{"formula": "NiCu4Al5", "sg": "P4/mmm", "case": "(101) surface, 11.6 Å film", "xc": "HSE06", "work function [eV]": 4.4}
{"formula": "SSe2Sr3(0 1 0)", "sg": "Immm, orthorhombic", "case": "t_film = 9.2 Å", "xc": "PBEsol", "ionization energy [eV]": 4.5}
{"formula": "CGe8Sn", "sg": "Cm, monoclinic", "case": "neutral vacancy on the germanium sublattice (site 5 of 8), 30 atoms per supercell, pure elements as reference", "xc": "r²SCAN", "remark": "doubtful: the cells may differ in a second way, such as a distortion that only some of them made, so their differences needn't come from the stated change", "formation energy [eV]": 0.0}
{"formula": "Mg3MnO4", "sg": "I4/mmm, tetragonal", "xc": "HSE12", "remark": "not the ground state", "theoretical band gap [eV]": 2.7}
{"formula": "Ba3Mg2", "sg": "P4/mmm", "case": "(110) surface, 12.1 Å film", "xc": "PBEsol", "surface energy [J/m2]": 0.4}
{"formula": "S2Si", "case": "gallium-on-silicon substitution in a sheet, Ga doping level: 6.25%", "xc": "HSE06", "remark": "doubtful: the run may have ended in a false, metastable or unconverged electronic or spin state", "ionization energy [eV]": 6.9}
{"formula": "Ti5Zr(10-10)", "sg": "P-62m, hexagonal", "case": "t_film = 4.4 Å", "xc": "LDA", "density of states within about 0.2 eV of the Fermi level [states/eV per atom]": 2.069}
{"formula": "MnIr2Co", "sg": "I-4m2", "case": "(100) surface, 5.5 Å film", "xc": "r²SCAN", "density of states within about 0.2 eV of the Fermi level [states/eV per atom]": 0.878, "spin polarisation near the Fermi level [%]": 9.12, "largest spin moment on one atom [μB]": 3.941}
{"formula": "Ni3Ag5Au4In4", "sg": "P-43m", "xc": "v2-sregTM", "reflectance at 589 nm [%]": 58.63, "refractive index at 589 nm": 2.282, "extinction coefficient at 589 nm": 3.360}
{"formula": "N2TiZn", "sg": "I-42d, tetragonal", "xc": "RS-DDH", "theoretical widest gap near the Fermi level [eV]": 2.703, "theoretical gap between filled and empty levels [eV]": 2.703}
{"formula": "Pt9AuCu2", "sg": "P4/mmm", "case": "In substituting for Au, 1 in 4", "xc": "optPBE-vdW", "density of states within about 0.4 eV of the Fermi level [states/eV per atom]": 0.917}
{"formula": "Mn3S8Y3", "sg": "R-3m, rhombohedral", "case": "neutral vacancy on the yttrium sublattice, simulation box of 28 atoms", "xc": "HSE06", "remark": "not the ground state", "density of states within about 0.4 eV of the Fermi level [states/eV per atom]": 0.199, "spin polarisation near the Fermi level [%]": 99.95, "net spin moment of the cell [μB]": 25, "largest spin moment on one atom [μB]": 4.318}
{"formula": "Cs3O2S2V(1 0 0)", "sg": "Imm2, orthorhombic", "case": "t_film = 6.5 Å", "xc": "HSE06", "remark": "doubtful: it includes the strain energy of another functional's geometry", "surface energy [J/m2]": 0.0}
{"formula": "Cu3IrIn8", "sg": "Pm-3m", "xc": "r²SCAN", "formation energy [eV/atom]": -0.1}
{"formula": "MnAl", "sg": "Pm-3m", "case": "Co substituting for Mn, 1 in 16", "xc": "r²SCAN+rVV10", "density of states within about 0.4 eV of the Fermi level [states/eV per atom]": 0.516, "spin polarisation near the Fermi level [%]": -34.06, "net spin moment of the cell [μB]": 48.92, "largest spin moment on one atom [μB]": 3.419}
{"formula": "CuPN2", "sg": "I-42d", "case": "Cl substituting for N, 1 in 16", "xc": "PET-MAD-S 1.6 (machine-learned potential)", "substitution energy [eV]": 3.1}
{"formula": "GeMg2Se4(1 0 1)", "sg": "I-42m, tetragonal", "case": "t_film = 5.2 Å", "xc": "TASK", "electron affinity [eV]": 3.4}
{"formula": "Ba4O10Ru3", "sg": "Cmce, orthorhombic", "xc": "r²SCAN", "density of states within about 0.4 eV of the Fermi level [states/eV per atom]": 0.324, "spin polarisation near the Fermi level [%]": -54.55, "largest spin moment on one atom [μB]": 1.070, "expt.": "ordered moment 1 μB (for Ru, neutron powder diffraction)"}
{"formula": "In2N3Sc", "sg": "P-3m1, trigonal", "case": "hafnium-on-scandium substitution, substitution level 1/4", "xc": "LDA", "remark": "doubtful: it includes the strain energy of another functional's geometry", "substitution energy [eV]": 1.0}
{"formula": "Li7AuN2", "sg": "Cmmm", "case": "neutral Au vacancy, 40-atom cell", "xc": "r²SCAN", "remark": "doubtful: the moment doesn't fit the electron count, so bands are partly filled on this k-mesh", "net spin moment of the cell [μB]": 0.852, "largest spin moment on one atom [μB]": 0.020}
{"formula": "Nb2Sn3S6Se4", "sg": "P1", "xc": "r²SCAN+D3(BJ)", "lattice constant a [Å]": 3.641, "lattice constant b [Å]": 5.933, "lattice constant c [Å]": 16.65}
{"formula": "SrGaP", "sg": "Pnma", "case": "Cl substituting for P, 1 in 8", "xc": "AM05", "remark": "doubtful: it includes the strain energy of another functional's geometry", "substitution energy [eV]": -0.4}
{"formula": "I2PdSe6", "case": "2D sheet", "xc": "rVV10", "ionization energy [eV]": 5.6}
{"formula": "Pb2CoWO6", "sg": "C2/m", "case": "Fe substituting for Co, 1 in 4", "xc": "r²SCAN", "remark": "not the ground state", "lattice constant a [Å]": 9.699, "lattice constant b [Å]": 5.646, "lattice constant c [Å]": 5.718, "mean distance from the doped site to its 6 nearest neighbours [Å]": 2.090, "change in volume per atom [%]": 0.161}
{"formula": "AgIn2NaTe4", "sg": "I-42m, tetragonal", "xc": "HSE06", "volume [Å³/atom]": 36}
{"formula": "Al2Ni2Se5", "sg": "P-3m1, trigonal", "case": "2D sheet, 1 layer thick", "xc": "HSE06", "remark": "not the ground state; doubtful: it includes the strain energy of another functional's geometry", "formation energy [eV/atom]": -0.6}
{"formula": "GeSi2(0 0 1)", "sg": "Pmna, orthorhombic", "case": "8.3 Å layer with hydrogen surface passivation", "xc": "sX-LDA", "electron affinity [eV]": 3.6}
{"formula": "GeMn2Rh3", "sg": "Cmmm, orthorhombic", "xc": "PBEsol", "density of states within about 0.4 eV of the Fermi level [states/eV per atom]": 0.462, "spin polarisation near the Fermi level [%]": 44.33, "shear modulus (Hill average) [GPa]": 88.98, "Young's modulus (Hill average) [GPa]": 234.0, "largest spin moment on one atom [μB]": 3.780, "Poisson's ratio (Hill average)": 0.315}
{"formula": "Cl4I2Rb2Te", "sg": "I4/m, tetragonal", "xc": "PET-MAD-S 1.6 (machine-learned potential)", "shear modulus (Hill average) [GPa]": 4.28, "Young's modulus (Hill average) [GPa]": 11.16, "elastic constant C11 [GPa]": 16.76, "elastic constant C12 [GPa]": 3.25, "elastic constant C13 [GPa]": 7.56, "elastic constant C33 [GPa]": 15.06}
{"formula": "β-As2Te3", "case": "2D sheet, 1 layer thick", "xc": "HSE06+D3", "electron affinity [eV]": 4.1}
{"formula": "Co6Hf2Si6Zr", "sg": "Fmmm, orthorhombic", "case": "bismuth-on-silicon substitution (site 2 of 2), substitution level 1/18", "xc": "r²SCAN+rVV10", "substitution energy [eV]": 4.3}
{"formula": "K2NiF4-type Ca2O4Si", "sg": "I4/mmm, tetragonal", "case": "selenium-on-oxygen substitution (next to 2 Si), Se doping level: 5%", "xc": "HSE06", "theoretical widest gap near the Fermi level [eV]": 5.242, "theoretical gap between filled and empty levels [eV]": 5.242}